According to r²SCAN, the (11$\bar{2}$0) surface of AcGaGe [P$\bar{6}$m2] has a surface energy of 0.8 J/m².
At the r²SCAN level, Re47Pb [P-62m] shows a volume of 15 Å³ per atom.
At the r²SCAN level, the (110) surface of BaCuSi [P2$_1$3] shows a surface energy of 0.7 J/m².
At the r²SCAN level, Ca$_2$IrGaC$_6$ [R3m] shows a volume of 14 Å³ per atom.
At the r2SCAN level, silicon–germanium with 20% germanium content, grown at 650 °C and doped with gallium to 10^19.4 atoms/cm³ shows a log10 of the holes per cm³ of 19.40, an acceptor level of 0.0335 eV and a supersaturation of -0.197 eV.
According to r²SCAN, Na$_4$WO$_5$ [C2/c] has a density of 4.20 g/cm³, an energy above competing phases of 18 meV/atom and a cohesive energy of 4.81 eV/atom.
At the r²SCAN level, NpOSe [P4/nmm] shows an energy of formation of -2.7 eV per atom.
At the r²SCAN level, YNi$_2$Ge$_2$ [I4/mmm] shows an energy of formation of -0.7 eV per atom.
According to r2SCAN+rVV10, the (101) surface of Ce$_2$BiN$_2$ [I4/mmm] has a work function of 4.0 eV.
At the PBEsol level, Si: silicon with 2 Si and 1 Sn added, structure 1603b8 shows an energy from the start of -1.48 eV.
According to r²SCAN, the (001) surface of GdZrSb [I4/mmm] has a barrier to splitting adsorbed H2 in r2SCAN of 0.56 eV, a barrier to splitting gaseous H2 in r2SCAN of 0.45 eV, an energy of H2's fragments side by side in r2SCAN of -0.39 eV, a transition-state energy for splitting H2 in r2SCAN of 0.45 eV and an adsorption energy of whole H2 in r2SCAN of -0.11 eV.
At the r²SCAN level, BaNd2CoS5 [I4/mcm] shows an energy of formation of -2.0 eV per atom.
According to PBE, Sc$_2$Hf$_2$HO [P$\bar{4}$m2] has a net moment of 0.0 μB per atom.
According to optB86b-vdW, Y$_3$Te$_2$Se$_2$ [R$\bar{3}$m] has a net moment of 0.0 μB per atom.
According to PBE, NaLi$_2$YH$_6$ [Fm$\bar{3}$m] has an energy of formation of -0.3 eV per atom.
According to r2SCAN+rVV10, BaLuInTe$_4$ [Pnma] has a volume of 34 Å³ per atom.
According to HSE06, LaBiO$_3$ [P4/nmm] has a calculated band gap of 1.1 eV.
At the HSE06 level, SrCl$_2$ [P4/nmm] shows a calculated band gap of 5.7 eV. Measurements on SrCl2 (Fm-3m) find a band gap of 7.5 eV.
According to learned potential, on a structure that it relaxed and DFT didn't, the (01-12) surface of Ni2Ga2Si [P-3m1] has an adsorption energy of C by a learned potential, which relaxed the structure of 2.98 eV, an adsorption energy of O by a learned potential, which relaxed the structure of 0.02 eV and an adsorption energy of C less that of O by a learned potential, which relaxed the structure of 2.95 eV.
At the HSE06+D3 level, orthorhombic BiLi2Rb [Pmmn, No. 59] shows a volume of 28 Å³ per atom.
At the PBEsol level, Ta impurity in Cu at 580 °C and −0.3 GPa (remark: positive pressure is hydrostatic tension) shows a solute-vacancy binding energy of 0.0480 eV, a solute's relaxation volume of 7.84 Å³ and an attempt frequency of 3.53 THz.
According to r2SCAN+rVV10, BiCdO$_2$Cl [Cmcm] has a density of 7.30 g/cm³, an energy above competing phases of 62 meV/atom and a cohesive energy of 3.55 eV/atom.
According to HSE06, BaSbO$_3$ [Fm$\bar{3}$m] has a calculated least direct gap of 2.68 eV. When it is measured, the smallest direct gap is 2.54 eV (breathing-distorted cubic perovskite, powder, 300 K, diffuse reflectance spectroscopy).
At the r2SCAN+rVV10 level, the (001) surface of NbSn$_2$ [Fddd] shows a surface energy of 1.3 J/m².